Simulation summary

TPSS gives ordered Sn$_{0.5}$Ge$_{0.5}$ (#186) a V/N of 28.6 Å³/atom.
PBEsol gives Ru$_{3}$CoNiAl$_{5}$ (#99) (at a pressure of 4 GPa) a V/N of 12.3 Å³/atom.
PET-OMat-S (machine-learned potential) predicts that Hf$_{3}$TiTa$_{4}$Si$_{4}$ (#38) (uniaxially strained by -3% along [010]) has a V/N of 17.3 Å³/atom.
r²SCAN predicts that Ba$_{2}$MoO$_{5}$ (#107) has a V/N of 18.3 Å³/atom.
PET-MAD-S 1.6 (machine-learned potential) predicts that Au2SnBi (Pmmn) has a V/N of 24.2 Å³/atom.
r²SCAN predicts that TaFe$_{4}$Zn (#216) has a V/N of 12.7 Å³/atom.
r²SCAN+D3(BJ) predicts that ScSe$_{5}$ (#63) has a V/N of 25.7 Å³/atom.
rev-vdW-DF2 predicts that RuO4 (C2/c) (+1.5% uniaxial strain along [100]) has a V/N of 15.4 Å³/atom.
PBEsol gives Nb$_{7}$Ru (#229) a V/N of 16.8 Å³/atom.
PBEsol predicts that Ba$_{3}$W$_{2}$N$_{6}$ (#139) has a V/N of 16.3 Å³/atom.
PBEsol gives HfTi$_{2}$Pt$_{4}$Sb$_{4}$ (#40) (remark: doubtful: it relaxed to a cell whose proportions differ from the given one's by over 8%) a V/N of 21.5 Å³/atom.
Experimentally, CdPtF6 (R-3) has a volume of 13.82 Å³/atom (diffraction). SevenNet-0 (machine-learned potential) gives CdPtF$_{6}$ (#163) a V/N of 14.5 Å³/atom.
r²SCAN predicts that Cd$_{3}$Sn$_{3}$S$_{4}$Se$_{2}$ (#12) has a V/N of 23.5 Å³/atom.
r²SCAN predicts that Al$_{3}$B$_{4}$P$_{5}$As$_{2}$ (#44) ((010) plane strained biaxially by +1.5%) has a V/N of 16.1 Å³/atom.
r²SCAN gives PbGe$_{3}$Si$_{14}$C$_{2}$ (#6) ((100) plane strained biaxially by -1%) a V/N of 19.2 Å³/atom.
PET-OMat-S (machine-learned potential) predicts that Sc$_{2}$GeSe$_{4}$ (#1) (P1 atomic arrangement with 50% mixed pairs) has a V/N of 24.7 Å³/atom.